{"formula": "CrPdP", "case": "(10-10) film, about 11 Å thick, with Mo for the outermost Cr", "xc": "GGA-PBEsol", "net magnetic moment [μB/atom]": 0.56}
{"formula": "UIrSi3", "sg": "I4mm", "xc": "PBEsol+SOC", "remark": "doubtful", "net magnetic moment [μB/atom]": 0.31, "measured": "saturation moment per atom 0.132 μB (single crystal, in a saturating field, along c, 2 K, magnetisation)"}
{"formula": "UCo", "sg": "I213", "case": "(110) surface, 8.8 Å film", "xc": "SOGGA", "net magnetic moment [μB/atom]": 0.22}
{"formula": "Co₂Se₃", "case": "(0001)-oriented film, about 10 Å thick, with Cr for the outermost Co", "xc": "GGA-PBEsol", "net magnetic moment [μB/atom]": 0.27}
{"formula": "pyrite CoS₂", "xc": "HSEsol", "net magnetic moment [μB/atom]": 0.33, "measured": "saturation moment per atom 0.3167 μB (cubic pyrite, single crystal, 2 K, SQUID magnetometry)"}
{"formula": "Rh₄CoNi₅(100) slab", "sg": "C2/m, #12", "case": "19.1 Å film", "xc": "AM05", "net magnetic moment [μB/atom]": 0.69}
{"formula": "TiFe2Rh", "sg": "F-43m", "case": "(110) surface, 8.3 Å film", "xc": "WC", "remark": "doubtful", "net magnetic moment [μB/atom]": 1.11}
{"formula": "ScHfCuGa(110) slab", "sg": "F-43m, #216", "case": "4.6 Å film", "xc": "GGA-PBEsol", "net magnetic moment [μB/atom]": 0.00}
{"formula": "Co₂C(001) slab", "sg": "Pnnm, #58", "case": "4.3 Å film", "xc": "GGA-PBEsol", "net magnetic moment [μB/atom]": 0.48}
{"formula": "Mn5Te4", "sg": "I4/m", "xc": "OFR2", "net magnetic moment [μB/atom]": 1.00}
{"formula": "MnCoPtAl", "sg": "F-43m", "case": "(110) surface, 6.3 Å film", "xc": "LDA (VWN)", "net magnetic moment [μB/atom]": 1.17}
{"formula": "Hf3Ir3Co3Al2In", "sg": "Imm2", "xc": "r²SCAN", "net magnetic moment [μB/atom]": 0.25}